Calculated properties

LaTiAl4 (P6/mmm) by DFT-PBEsol => softest optical mode frequency at q = 0 (negative if unstable) 118.0 1/cm
KMnAs (P4/nmm) by DFT-r2SCAN => transverse wave speed cT in a polycrystalline solid 2.348 km/s, θD^el 265.4 K
MgZn2O3 (P3m1), at a pressure of 4 GPa by DFT-PBEsol (remark: doubtful) => static relative permittivity 8.0
Sc4AlN5 (Immm) by DFT-PBE => theoretical band gap 0.22 eV
GeTaNbO6 (P42nm) by DFT-PBEsol => theoretical direct gap Eg,dir 0.831 eV
Nb5V2C3N4 (Imm2), +1.2% biaxial strain in the (001) plane by PET-OMAD-S (machine-learned potential) => strain energy per atom 4.686 meV per atom, average in-plane stress (tensile positive) 6.076 GPa
NiPtF6 (R-3), under biaxial strain of -1.5% in the (0001) plane by DFT (LDA) => mh* (harmonic average over directions) 4.491 m_e, max. atomic spin moment ms 1.536 Bohr magnetons, strain energy per atom 1.385 meV per atom, average in-plane stress (tensile positive) -1.152 GPa
monoclinic HfO2 (P21/c), -1% uniaxial deformation along [010] by HSE06@PBE => theoretical band gap 5.85 eV [measured: unstrained HfO2 (monoclinic, P21/c): band gap 5.31 eV (powder, 300 K, diffuse reflectance)]
Sr2ScNbO6 (P4/mmm) by rSCAN => theoretical band gap 1.06 eV
W2S3Se (Cm), +1% biaxial strain in the (100) plane by PET-OMAD-S+D3(BJ) (machine-learned potential) => mean atomic volume 17.3 Å3/atom
PbTe (Fm-3m) by HSEsol => theoretical band gap 0.95 eV [measured: band gap 0.31 eV (direct)]
HfCl4 (P2/c), +0.5% uniaxial strain along [001] by PBE+D3(BJ) => lattice parameter a 6.296 angstrom, b 7.322 angstrom, unit-cell parameter c 6.207 angstrom, volumetric mass density 3.933 g/cm^3, mean nearest-neighbour (NN) spacing 2.385 angstrom, d_min(Cl–first shell) 2.317 angstrom [measured: HfCl4 (P2/c): a = 6.327, b = 7.377, c = 6.2 Å (diffraction, on the paper's own axes); unstrained HfCl4 (P2/c): density 3.9 g/cm³]